DFT results

Sr2LiCBr (P4/mmm) / PET-OMAD-S (machine-learned potential) / E_form -0.39 eV per atom
CuCo2Ru3 (Pm) / DFT-PBE / E_form 0.22 eV per atom
Al2GaBSb4 (Pmm2) / MACE-MPA-0 (machine-learned potential) / E_form 0.06 eV per atom
CrScB4 (Pbam) / DFT-PBE / E_form -0.71 eV per atom
TiHfSe2Te2, free-standing 2D crystal / SevenNet-l3i5 (machine-learned potential) / E_form -0.97 eV per atom
Ti2CaBaO6 (Pmm2) / DFT-PBE (remark: doubtful: it includes the strain energy of another functional's geometry) / E_form -3.08 eV per atom
La2Pd4Ga3Al3 (P6/mmm) / revPBE (remark: doubtful: it includes the strain energy of another functional's geometry) / E_form -0.77 eV per atom
Fe3CoAu2 (P3m1) / PET-OMat-S (machine-learned potential) / E_form 0.20 eV per atom
SiNb2N3 (P-3m1) / DFT-PBEsol (remark: doubtful: it includes the strain energy of another functional's geometry) / E_form -0.91 eV per atom
ScY2InO6 (R3) / DFT-PBE / E_form -3.05 eV per atom
NaYF4 (R-3m) / DFT (LDA) / E_form -3.89 eV per atom [observed: NaYF4 (alloy, P-6): formation enthalpy = -2311 kJ/mol (298 K, oxide melt solution calorimetry)]
Ge2N2O (Cmc2_1) / DFT-PBEsol / E_form -0.62 eV per atom
Ir5La (P6/mmm) / PET-OMat-S (machine-learned potential) / E_form -0.28 eV per atom
AlNb2C MAX phase / DFT-PBEsol / E_form -0.59 eV per atom
ZrTiN2 (P4/mmm) / PET-OMAD-S (machine-learned potential) / E_form -1.89 eV per atom
LaNi4Au (P-6m2) / MACE-MPA-0 (machine-learned potential) / E_form -0.29 eV per atom